Sr4Bi3 (I-43d): theory against experiment

Lattice constant a: calculated: DFT (PBE) 10.22 Å; DFT (PBEsol) 10.04 Å; DFT (LDA) 9.908 Å | experiment: 10.101 Å (diffraction)
Volume: calculated: vdW-DF-C09 36.1 Å³/atom; PET-MAD-S 1.6 (machine-learned potential) 37.31 Å³/atom; DFT (PBEsol) 36.1 Å³/atom; PET-OMAD-S (machine-learned potential) 36.04 Å³/atom; DFT (r2SCAN) 37.56 Å³/atom; DFT (LDA) 34.74 Å³/atom; DFT (PBE) 37.98 Å³/atom; LAK 39.27 Å³/atom; PET-OMat-S (machine-learned potential) 38.27 Å³/atom; r²SCAN+rVV10 36.84 Å³/atom | experiment: 36.81 Å³/atom (diffraction)